{"formula": "GaTi2C", "sg": "R3m", "xc": "PBEsol", "V/N [Å³ per atom]": 13.4}
{"formula": "Ti2ZrHfS8", "sg": "P2/m", "xc": "BEEF-vdW", "V/N [Å³ per atom]": 22.7}
{"formula": "GaRhIrCa2", "sg": "C2", "xc": "r²SCAN+D3(BJ)-ATM", "V/N [Å³ per atom]": 20.1}
{"formula": "SnAlScZnN4", "sg": "Pm", "xc": "LAK", "V/N [Å³ per atom]": 13.3}
{"formula": "In2AsPS2", "sg": "Pm", "xc": "PBEsol", "V/N [Å³ per atom]": 20.7}
{"formula": "HgCsBrI2", "sg": "P21/m", "xc": "r2SCAN", "V/N [Å³ per atom]": 46.8}
{"formula": "ordered Hf0.5Ti0.5Ag5", "sg": "I4/mmm", "xc": "HISS", "V/N [Å³ per atom]": 18.1}
{"formula": "Ga4AuZn3Mg2Sr2", "sg": "Cm", "xc": "MACE-MPA-0 (machine-learned potential)", "V/N [Å³ per atom]": 21.5}
{"formula": "Mg2Ba2As2O", "sg": "I4/mmm", "xc": "r2SCAN", "V/N [Å³ per atom]": 23.6}
{"formula": "Sn2Pb2Se3Te", "sg": "Pmm2", "xc": "r2SCAN", "V/N [Å³ per atom]": 30.0}
{"formula": "ZrTi2Re8Al", "sg": "P3m1", "xc": "MACE-MPA-0 (machine-learned potential)", "V/N [Å³ per atom]": 16.6}
{"formula": "CuLa3", "sg": "Pnma", "xc": "r2SCAN", "V/N [Å³ per atom]": 31.5}
{"formula": "Co6LiGe6", "sg": "P6/mmm", "xc": "PBEsol", "V/N [Å³ per atom]": 12.5, "lab value": "volume = 13.12 Å³/atom (diffraction)"}
{"formula": "In3PAs2", "sg": "Imm2", "xc": "PBEsol", "V/N [Å³ per atom]": 27.3}
{"formula": "Cd2SnCaO4", "sg": "Pmm2", "xc": "HSE06", "V/N [Å³ per atom]": 18.2}
{"formula": "In2AuAgNb2", "sg": "Amm2", "xc": "PET-OMat-S (machine-learned potential)", "V/N [Å³ per atom]": 19.3}